We ran MACE-MPA-0 (machine-learned potential) on Nb₄CN₃ (P2/m, no. 10) and found that its lowest optical phonon frequency at Γ (imaginary shown as negative) is 144.9 cm⁻¹.

When In5N3As2 (C2) is calculated with PET-OMAD-S (machine-learned potential) (remark: without LO-TO splitting), the maximum zone-center phonon frequency (no LO-TO splitting) is 508 cm⁻¹.

When Bi₂Si₂O₇ (C2/m, no. 12) (at 6 GPa) is calculated with r2SCAN meta-GGA, the volume per atom is 13 Å³ per atom.

We ran optPBE-vdW on MgB₂SeS₃ (Cm, no. 8) (biaxially strained by +2.25% in the (100) plane) and found that its volume per atom is 19 Å³ per atom.

When Cr3Si-type Nb₃Rh is calculated with DFT (PBEsol), the volume per atom is 17 Å³ per atom. Measurements on it find a volume of 16.73 Å³/atom (diffraction).

When In₃P₂N (Imm2, no. 44) is calculated with DFT (PBEsol), the volume per atom is 22 Å³ per atom.

When AuZnIn₂ (P6₃/mmc, no. 194) is calculated with DFT (PBEsol), the lowest optical phonon frequency at Γ (imaginary shown as negative) is -42.65 cm⁻¹.

When Ba₃PtAu₂Sb₃ (R32, no. 155) (in the Ba₃PtAu₂As₃ lattice) is calculated with HSE06 hybrid DFT (remark: without LO-TO splitting), the maximum zone-center phonon frequency (no LO-TO splitting) is 231 cm⁻¹.